Simulation summary

## HgZn4S2Se3 (R3m, rhombohedral), -0.8% (10-10) biaxial strain
PBEsol results
volume: 22.1 Å³/atom

## Na4Y2ScInS8 (C2/m, monoclinic), +3% (100) biaxial strain
PET-OMat-S+D3(BJ) (machine-learned potential) results
volume: 22.0 Å³/atom

## Ag4SiGeS6 (P1, triclinic)
r2SCAN results
volume: 21.6 Å³/atom

## Pb3SnHf2O9 (P4/mmm, tetragonal), external pressure of 1.5 GPa
PET-MAD-S 1.6 (machine-learned potential) results
volume: 13.8 Å³/atom

## C12H12N2Te2 (P-1, triclinic), uniaxial strain ε = +1.5% along [001]
PET-OMAD-S+D3(BJ) (machine-learned potential) results
volume: 10.6 Å³/atom
observed: unstrained C12H12N2Te2 (P-1): volume = 11.63 Å³/atom (93 K, diffraction)

## BaPb3 (R-3m, rhombohedral), uniaxial strain ε = +2.25% along [0001]
PBEsol results
volume: 33.0 Å³/atom

## CO2 (Pbcn, orthorhombic)
r2SCAN+rVV10 results
volume: 13.8 Å³/atom
observed: CO2 (Pa-3): volume = 14.82 Å³/atom (150 K, diffraction)

## Al2STe2 (Imm2)
LDA results
volume: 27.3 Å³/atom

## WMo5 (P-3m1)
TM results
volume: 15.7 Å³/atom

## C3H5AuFN (P21/m)
r2SCAN+D3(BJ) results
volume: 10.3 Å³/atom

## In4Ga2Te3Se3 (P3m1, trigonal)
r2SCAN+D3(BJ) results
volume: 30.8 Å³/atom

## TiRuRhAl (F-43m, cubic), +2.4% (110) biaxial strain
PBEsol results
volume: 14.1 Å³/atom

## Eu4Sb2O (I4/mmm)
MACE-MPA-0 (machine-learned potential) results
volume: 29.0 Å³/atom

## Zn4SSePo2 (I-42m), +3% uniaxial strain along [110]
PBEsol results
volume: 25.8 Å³/atom

## Hf3Mo2C2N3 (R3m, rhombohedral), external pressure of 5 GPa
HSE06 results
volume: 11.2 Å³/atom

## RhCuAl4 (C2/m, monoclinic)
PBEsol results
volume: 14.0 Å³/atom

## SbOBr (P4/nmm, tetragonal), +1.5% (001) biaxial strain
PET-OMAD-S+D3(BJ) (machine-learned potential) results
remark: doubtful: it relaxed to a cell whose proportions differ from the given one's by over 8%
volume: 18.6 Å³/atom

## CrFe2Ni5 (I4/mmm, tetragonal)
PBEsol results
remark: doubtful
volume: 10.7 Å³/atom

## BiPTe2S4 (P1), at 2 GPa
PET-MAD-S 1.6 (machine-learned potential) results
volume: 26.1 Å³/atom

## PdNi3B2 (Fmm2, orthorhombic), uniaxial strain ε = +2% along [100]
PBEsol results
volume: 9.4 Å³/atom

## Ba3Fe2CuO8 (Pmmm, orthorhombic)
r2SCAN results
volume: 13.1 Å³/atom

## SrAgBi (P-6m2, hexagonal)
HSE06 results
volume: 31.4 Å³/atom
observed: SrAgBi (P63/mmc): volume = 29.10 Å³/atom (diffraction)

## VCo (Pm-3m, cubic), uniaxial strain ε = -1.5% along [111]
LDA results
volume: 11.2 Å³/atom

## Hg2PoTe (P4/mmm, tetragonal), uniaxial strain ε = +2% along [110]
MS-B86bl results
volume: 29.1 Å³/atom